{"formula": "PbGd2S4", "sg": "I-42d", "xc": "HSE06 hybrid DFT", "theoretical band gap [eV]": 2.75}
{"formula": "MgTe₉", "sg": "No. 5", "xc": "r2SCAN+rVV10", "density [g/cm³]": 5.84, "cohesive energy [eV/atom]": 2.60}
{"formula": "PbSnGe₂Te₄", "sg": "No. 8", "xc": "r2SCAN+rVV10", "volume [Å³ per atom]": 30.1}
{"formula": "rutile hafnium oxide", "xc": "r2SCAN meta-GGA", "share of the positive part of the expansion at 300 K that modes with a negative Grüneisen parameter cancel, by r2SCAN [%]": 27, "mean linear thermal expansion at 300 K in the full quasi-harmonic approximation by r2SCAN [10⁻⁶/K]": 2.8, "lab value": "HfO2 (P21/c): linear thermal expansion coefficient = 5.27 10⁻⁶/K (295 K, compiled room-temperature measurements)"}